Q: What does r2SCAN give for 6H-perovskite Ba3FeRu2O9?
A: The elastic shear modulus is 67 GPa and the Young's modulus is 171 GPa.

Task: estimate the r2SCAN result for Zr2TiO6 in P4_2/mnm.
Answer: largest principal value of the r2SCAN BTE lattice thermal conductivity tensor at 300 K 5.05 W/(m K)

Q: What does Boltzmann equation in r2SCAN give for YAG (Y3Al5O12) in Ia-3d?
A: The relative coherence contribution to the lattice thermal conductivity at 300 K (BTE, r2SCAN) is 11.41 %, the lattice thermal conductivity anisotropy ratio κ_max/κ_min at 300 K (BTE, r2SCAN) is 1.00, the lattice thermal conductivity along the least conductive direction at 300 K (BTE, r2SCAN) is 9.61 W/(m K), the average phonon broadening relative to mode frequency at 300 K from the BTE with the r2SCAN functional is 1.25 %, the mean κ_lat at T = 300 K obtained by solving the phonon Boltzmann equation with r2SCAN force constants is 9.61 W/(m K) and the r²SCAN κ_l,avg at T = 300 K and grain size d = 20 nm is 2.89 W/(m K).
In the lab, Y3Al5O12 (Ia-3d) shows a thermal conductivity of 11 W/(m K) (298 K, undoped).

Task: estimate the r2SCAN, from the optical spectrum result for Zr8C5 in R-3m.
Answer: plasma frequency of the Drude term 2.16 eV

Task: estimate the r2SCAN+D4 result for Rh3Al4 in R-3m.
Answer: intermediate principal plasma energy normalized to the largest 1, solar absorptance α_s (flat surface) 39 % and reflectance difference between polarizations at 1064 nm 6 points

Q: What does first-order quasi-harmonic phonons in HSE06 (with r2SCAN's k-mesh correction) give for columbite MgNb2O6?
A: The mean atomic volume at 300 K from the HSE06 hybrid functional with lattice vibrations included is 11.42 Å^3/atom and the fraction of the positive expansion contribution compensated by NTE modes (mode Grüneisen parameter γ_i < 0) at 300 K, calculated with HSE06 is 0.00 %.
When it is measured, the volume is 11.31 Å³/atom (diffraction).

Q: What does r2SCAN give for the (011) surface plane of Cs2BeO2 in P2_1/c?
A: The VBM depth below vacuum is 2.49 eV.

Task: estimate the phonons at Γ and the response to a field (r2SCAN+rVV10) result for rock-salt MgSe in Fm-3m.
Answer: ε_static as supplied to AMSET 16.3 and effective PO phonon energy ħω_PO 39 meV

Task: estimate the r2SCAN result for Zr3Be2B4 in P-62m.
Answer: mean atomic volume 11.2 Å^3/atom

Task: estimate the AMSET without the carriers' screening of phonons (r2SCAN's bands fitted to HSE06's, with spin-orbit coupling) result for InSe2 in C2/m.
Answer: AMSET electron drift mobility at T = 600 K 108 cm²/Vs, AMSET power factor at 600 K and optimal electron doping 7.4 μW/(cm K²), Seebeck coefficient calculated with AMSET at 600 K and an electron concentration of 10¹⁹ cm⁻³ -205 μV K⁻¹, maximum n-type thermoelectric figure of merit at 600 K for an assumed κ_L 0.30, electron drift mobility along the second-best axis at T = 600 K from AMSET 137 cm²/Vs and intrinsic electron–polar-phonon scattering rate at 600 K 73.4 per ps

Q: What does r2SCAN give for the (010) surface plane of Ti3Zn2Al2 in Cmmm?
A: The work function φ is 4.60 eV.

Task: estimate the r2SCAN+rVV10 result for Na2Mg3F8 in C2/m.
Answer: mean atomic volume 12.2 Å^3/atom

Task: estimate the HSE06 result for HgZn2S3 in Fdd2.
Answer: calculated lowest direct bandgap 2.15 eV

Task: estimate the HSE06 result for Er2O2(CN2) in P-3m1 (remark: 4f levels left out).
Answer: calculated lowest direct bandgap 5.23 eV

Q: What does r2SCAN+U give for ZnCoF6 in R-3?
A: The calculated energy band gap is 2.02 eV.

Q: What does DD-r2SCANH with spin-orbit coupling give for ordered Ga0.5Al0.5P in P-4m2?
A: The difference between the lowest direct and fundamental band gaps (E_dir − E_g) in DD-r2SCANH is 0.08 eV.